Simulation summary

When monoclinic BaKB<sub>5</sub>O<sub>9</sub> (P2<sub>1</sub>/c, No. 14) is calculated with r²SCAN, the lattice parameter along the a axis is 6.690 Å, the lattice parameter b is 14.509 Å, the lattice parameter c is 8.482 Å and the angle β between lattice vectors a and c is 104.49 deg. We ran vdW-DF2 on orthorhombic GaYBa<sub>2</sub>Te<sub>5</sub> (Cmc2<sub>1</sub>, No. 36) and found that its lattice parameter along the a axis is 4.624 Å, its lattice parameter b is 20.997 Å and its lattice parameter c is 14.624 Å. Experimentally, it has a = 4.441, b = 20.035, c = 14.053 Å (153 K, diffraction, on the paper's own axes). We ran vdW-DF3-opt2 on CaFeSi2O6 (C2/c) and found that its lattice parameter along the a axis is 9.949 Å, its lattice parameter b is 8.848 Å, its lattice parameter c is 5.190 Å and its angle β between lattice vectors a and c is 103.50 deg. Measurements on it find a = 9.845, b = 9.029, c = 5.245 Å (single crystal, 298 K, single-crystal X-ray diffraction, on the paper's own axes). We ran r²SCAN on B19 TiPd (Pmma) and found that its lattice parameter along the a axis is 4.504 Å, its lattice parameter b is 2.840 Å and its lattice parameter c is 4.856 Å. Measurements on TiPd (Pmma) find a = 4.55 Å (powder, X-ray diffraction, on the paper's own axes). When cubic mercury thioindate (HgIn<sub>2</sub>S<sub>4</sub>) (Fd-3m, No. 227) is calculated with revPBE+D3, the lattice parameter along the a axis is 10.881 Å. In experiments on HgIn2S4 (Fd-3m), a = 10.83 Å (spinel). When IrSe2 (Pnma) is calculated with revPBE, the lattice parameter along the a axis is 21.372 Å, the lattice parameter b is 3.816 Å and the lattice parameter c is 6.048 Å. Experimentally, IrSe2 (Pnma) has a = 20.94, b = 3.74, c = 5.93 Å (diffraction, on the paper's own axes). We ran r²SCAN on hexagonal Ga<sub>3</sub>Nd<sub>3</sub>Ge<sub>2</sub>O<sub>10</sub>S<sub>3</sub> (P-62c, No. 190) and found that its lattice parameter along the a axis is 10.071 Å and its lattice parameter c is 7.360 Å. As measured, it has a = 10.016, c = 7.337 Å (hexagonal, single crystal). We ran r2SCAN+D3 on periclase (magnesium monoxide) and found that its lattice parameter along the a axis is 4.184 Å. When it is measured, a = 4.211 Å (powder, 294 K, Debye-Scherrer X-ray diffraction). When trigonal tellurium is calculated with revPBE+D3, the lattice parameter along the a axis is 4.237 Å and the lattice parameter c is 5.972 Å. Experimentally, it has a = 4.45, c = 5.95 Å (hexagonal, helical chains, 295 K). We ran HSE06+D3 on GdFeO3 (Pnma) and found that its lattice parameter along the a axis is 5.570 Å, its lattice parameter b is 7.608 Å and its lattice parameter c is 5.303 Å. As measured, it has a = 5.346, b = 5.6, c = 7.662 Å (orthorhombic perovskite, 293 K, Pbnm setting, powder XRD, on the paper's own axes). We ran RPBE on cubic dilithium sulfide and found that its lattice parameter along the a axis is 5.784 Å. In experiments on it, a = 5.71 Å (fluorite, X-ray diffraction). We ran SCAN on aragonite-type lead(II) carbonate and found that its lattice parameter along the a axis is 6.076 Å, its lattice parameter b is 5.179 Å and its lattice parameter c is 8.497 Å. In experiments on it, a = 5.19 Å (oP20, on the paper's own axes). When perovskite BaZrS3 (Pnma) is calculated with r2SCAN-L, the lattice parameter along the a axis is 7.126 Å, the lattice parameter b is 10.004 Å and the lattice parameter c is 7.011 Å. Experimentally, it has a = 7.056, b = 9.962, c = 6.996 Å (distorted perovskite (GdFeO3 type), single crystal, 100 K, Pnma setting, single-crystal X-ray diffraction, on the paper's own axes). We ran HSE06 on NaClO3 (P213) and found that its lattice parameter along the a axis is 6.621 Å. Experiment gives NaClO3 (P213) a = 6.58 Å (G0_1 (NaClO3 type), diffraction). When Ba2GaSe4 (P21/c) is calculated with RPBE, the lattice parameter along the a axis is 13.573 Å, the lattice parameter b is 6.625 Å, the lattice parameter c is 21.509 Å and the angle β between lattice vectors a and c is 104.21 deg. When it is measured, a = 13.239, b = 6.431, c = 20.643 Å (single crystal, single-crystal X-ray diffraction, on the paper's own axes). When orthorhombic barium zinc fluoride (BaZnF<sub>4</sub>) (Cmc2<sub>1</sub>, No. 36) is calculated with PBE0, the lattice parameter along the a axis is 4.185 Å, the lattice parameter b is 14.779 Å and the lattice parameter c is 5.897 Å. Measurements on it find a = 4.191, b = 14.513, c = 5.835 Å (10 K, synchrotron powder diffraction, on the paper's own axes). We ran AM05 on BaV2O5(SeO3) (Pnma) and found that its lattice parameter along the a axis is 14.167 Å, its lattice parameter b is 5.363 Å and its lattice parameter c is 9.096 Å. Measurements on it find a = 13.929, b = 5.379, c = 8.985 Å (296 K, diffraction, on the paper's own axes). When CsGeI3 (R3m) is calculated with revPBE+D3, the lattice parameter along the a axis is 8.363 Å and the lattice parameter c is 10.484 Å. In experiments on CsGeI3 (R3m), a = 8.358, c = 10.61 Å (293 K, diffraction). We ran OFR2 on hexagonal cadmium(II) sulfide and found that its lattice parameter along the a axis is 4.136 Å and its lattice parameter c is 6.721 Å. As measured, it has a = 4.135, c = 6.712 Å (298 K, powder X-ray diffraction). When paraelectric SbSI (Pnma) is calculated with OFR2, the lattice parameter along the a axis is 8.619 Å, the lattice parameter b is 4.056 Å and the lattice parameter c is 10.246 Å. Experiment gives it a = 8.52, b = 4.1, c = 10.13 Å (diffraction, on the paper's own axes). We ran BEEF-vdW on MAX-phase AlTi<sub>2</sub>N and found that its lattice parameter along the a axis is 2.991 Å and its lattice parameter c is 13.645 Å. When it is measured, a = 2.991, c = 13.619 Å (H phase). When η-carbide-type Ni<sub>2</sub>Ti<sub>4</sub>O is calculated with rVV10, the lattice parameter along the a axis is 11.372 Å. In the lab, it shows a = 11.328 Å (diffraction). We ran PBEsol on C11b moly disilicide and found that its lattice parameter along the a axis is 3.190 Å and its lattice parameter c is 7.820 Å. Experimentally, it has a = 3.2, c = 7.861 Å (tetragonal CaC2 type). We ran PBE0 on β-carborundum and found that its lattice parameter along the a axis is 4.348 Å. Experiment gives SiC (F-43m) a = 4.35 Å (fcc).